First-principles data

DFT (PBEsol) predicts that Co5Pd (Amm2, orthorhombic) (-1.5% biaxial strain parallel to (001)) has an a-axis lattice constant of 7.993 angstrom, a lattice constant b of 2.502 angstrom, a c of 13.16 angstrom, a mass density of 10.12 g/cc, a mean NN distance of 2.418 angstrom and a min. Co–1NN distance of 2.365 angstrom.
DFT (PBEsol) predicts that lanthanum zinc titanate (Fm-3m, cubic) has an a-axis lattice constant of 7.816 angstrom, a mass density of 6.775 g/cc and a mean NN distance of 2.090 angstrom.
PBE+U gives EuAg2Te2 (Pnma) an a-axis lattice constant of 11.01 angstrom, a lattice constant b of 4.577 angstrom and a c of 11.51 angstrom.
DFT (PBEsol) gives Ga2InN3 (Cm, monoclinic) (-3% biaxial strain parallel to (001)) an a-axis lattice constant of 16.68 angstrom, a lattice constant b of 3.191 angstrom, a c of 5.473 angstrom, a mass density of 6.756 g/cc, a mean NN distance of 1.948 angstrom and a min. N–1NN distance of 1.883 angstrom.
DFT (r2SCAN) gives Cd3S5TeZn3 (P3m1, trigonal) an a-axis lattice constant of 4.068 angstrom, a c of 20.02 angstrom, a mass density of 4.755 g/cc and a mean NN distance of 2.412 angstrom.
DFT (PBEsol) gives C3Si (Imm2, orthorhombic) an a-axis lattice constant of 2.779 angstrom, a lattice constant b of 9.424 angstrom, a c of 4.920 angstrom, a mass density of 3.306 g/cc, a mean NN distance of 1.624 angstrom and a min. Si–1NN distance of 1.832 angstrom.
PBE+U gives CsScMn2F10 (Pmma) an a-axis lattice constant of 7.807 angstrom, a lattice constant b of 7.450 angstrom and a c of 6.984 angstrom.
DFT (r2SCAN) gives Cd2SSe (Cm, monoclinic) (ordering with Cm symmetry, 44% of pairs unlike) an a-axis lattice constant of 15.69 angstrom, a lattice constant b of 4.255 angstrom, a c of 10.12 angstrom, a mass density of 5.135 g/cc, a mean NN distance of 2.584 angstrom and an angle β between the conventional lattice vectors a and c of 105.3 °.
DFT (PBEsol) gives As3In4P (Pmm2, orthorhombic) an a-axis lattice constant of 4.271 angstrom, a lattice constant b of 8.554 angstrom, a c of 6.027 angstrom, a mass density of 5.392 g/cc, a mean NN distance of 2.595 angstrom and a min. As–1NN distance of 2.627 angstrom.
PBE+U predicts that Mg3NiO12Si4 (C2, monoclinic) has an a-axis lattice constant of 10.16 angstrom, a lattice constant b of 8.820 angstrom, a c of 5.362 angstrom and an angle β between the conventional lattice vectors a and c of 112.7 °.
DFT (PBE) gives CFe2Mo3 (P4132, cubic) an a-axis lattice constant of 6.727 angstrom.
DFT (PBE) gives CoNiSb6 (C2/m, monoclinic) an a-axis lattice constant of 12.95 angstrom, a lattice constant b of 9.179 angstrom, a c of 9.182 angstrom, a mass density of 7.279 g/cc, a mean NN distance of 2.550 angstrom and an angle β between the conventional lattice vectors a and c of 134.9 °.
DFT (PBEsol) gives BAl2N3 (P3m1) (at 3 GPa) an a-axis lattice constant of 2.926 angstrom, a c of 7.176 angstrom, a mass density of 3.333 g/cc, a mean NN distance of 1.715 angstrom, a min. N–1NN distance of 1.516 angstrom and a distance from N to its farthest first-shell neighbor of 1.877 angstrom.
DFT (PBE) gives Pb3S2Se (I4/mmm, tetragonal) (+0.8% biaxial strain parallel to (001)) an a-axis lattice constant of 4.335 angstrom, a c of 18.19 angstrom, a mass density of 7.426 g/cc, a mean NN distance of 2.994 angstrom, a min. Se–1NN distance of 3.066 angstrom and a distance from Se to its farthest first-shell neighbor of 3.095 angstrom.
DFT (r2SCAN) gives O6PbSrTa2 (P4/mmm, tetragonal) (+0.75% biaxial strain parallel to (110)) an a-axis lattice constant of 4.035 angstrom, a c of 8.170 angstrom, a mass density of 9.397 g/cc, a mean NN distance of 2.184 angstrom, a min. O–1NN distance of 2.018 angstrom and a distance from O to its farthest first-shell neighbor of 2.066 angstrom.
DFT (PBEsol) gives H2KO3PS (Cm, monoclinic) (+0.5% biaxial strain parallel to (010)) an a-axis lattice constant of 6.522 angstrom, a lattice constant b of 6.237 angstrom, a c of 5.936 angstrom, a mass density of 2.218 g/cc, a mean NN distance of 1.505 angstrom and a min. P–1NN distance of 1.555 angstrom. Experimentally, H2KO3PS (Cm) has a = 6.549, b = 6.317, c = 5.894 Å (293 K, X-ray diffraction, on the paper's own axes).